First-principles data

When Cd2 Mg1 Se4 Zn1 [P1] is calculated with PET-OMat-S (machine-learned potential), the arithmetic mean of the Voigt and Reuss shear moduli is 18.15 GPa, the Young's modulus (Voigt–Reuss–Hill average) is 48.17 GPa, the highest Γ-point phonon frequency of the simulation cell is 287.1 1/cm, the energy relative to the ordered Amm2 structure is 2.661 meV per atom, the isotropic Poisson ratio (VRH) is 0.327 and the longitudinal sound velocity vl (polycrystalline) is 3.852 km s⁻¹.

We ran LDA on lithium hexachloroniobate (LiNbCl₆) [R3̄] (-0.8% uniaxial strain along [0001]) and found that its average electron effective mass is 1.36 m_0.

We ran PBE+D4 on rhombohedral KAsF6 [R-3] and found that its volume is 14.5 Å^3/atom. In experiments on KAsF6 (R-3), the volume is 14.17 Å³/atom (291 K, diffraction).

We ran PBEsol on In2GaAlSe6 [Cm] and found that its volume is 27.7 Å^3/atom.